MACE-MPA-0 (machine-learned potential) gives La$_{2}$PtSiO$_{6}$ (space group R$\bar{3}$) a mean atomic volume of 13 A^3/atom.
PET-MAD-S 1.6 (machine-learned potential) gives Ag$_{2}$InSn (space group P$\bar{6}$m2) (+0.75% [0001] uniaxial strain) a mean atomic volume of 21 A^3/atom.
DFT (r2SCAN) predicts that Ta$_{3}$Nb$_{2}$C$_{5}$ (space group R$\bar{3}$m) (biaxially strained by -0.5% in the (0001) plane) has a mean atomic volume of 11 A^3/atom.
DFT (r2SCAN) gives Al$_{3}$NAs$_{2}$ (space group Imm2) a mean atomic volume of 18 A^3/atom.
DFT-PBE predicts that HfGeO$_{4}$ (space group Cmmm) (biaxially strained by -3% in the (001) plane) has a mean atomic volume of 11 A^3/atom. Experimentally, unstrained HfGeO4 (I41/a) has a volume of 10.34 Å³/atom (diffraction).
DFT-PBE predicts that Pd$_{4}$Au$_{3}$Ag (space group C2/m) (biaxially strained by +3% in the (100) plane) has a mean atomic volume of 17 A^3/atom.
SCAN predicts that Ga$_{2}$AsBi (space group P$\bar{4}$m2) (P = 2 GPa) (remark: doubtful: the cells may differ in a second way, such as a distortion that only some of them made, so their differences needn't come from the stated change) has a mean atomic volume of 22 A^3/atom.
optB88-vdW gives AgBS$_{2}$ (space group Pmc2$_{1}$) a mean atomic volume of 20 A^3/atom.
DFT (r2SCAN) gives B3 AlSb a mean atomic volume of 30 A^3/atom. As measured, it has a volume of 28.86 Å³/atom (diffraction).
r²SCAN+D3(BJ) gives Mo2N (space group R-3m) a mean atomic volume of 12 A^3/atom. In experiments on Mo2N (I41/amd), the volume is 11.76 Å³/atom (diffraction).
PET-OMat-S (machine-learned potential) predicts that InBP$_{2}$ (space group R3m) (biaxially strained by +3% in the (10$\bar{1}$0) plane) has a mean atomic volume of 19 A^3/atom.
PBE+D3(BJ) gives HfTiBr$_{5}$Cl$_{3}$ (space group P1) (biaxially strained by +3% in the (001) plane) a mean atomic volume of 30 A^3/atom.
PET-OMAD-S (machine-learned potential) gives Co$_{4}$NiSi$_{10}$ (space group R$\bar{3}$m) a mean atomic volume of 13 A^3/atom.
DFT-PBE gives Co2AuNiAs2 (space group P-62m) a mean atomic volume of 14 A^3/atom.
DFT (r2SCAN) gives Ni$_{4}$Mn$_{3}$Al (space group Im$\bar{3}$m) a mean atomic volume of 12 A^3/atom.
PET-MAD-S 1.6 (machine-learned potential) predicts that YSc2InN4 (space group I4/mmm) (-4.5% uniaxial strain along [110]) has a mean atomic volume of 12 A^3/atom.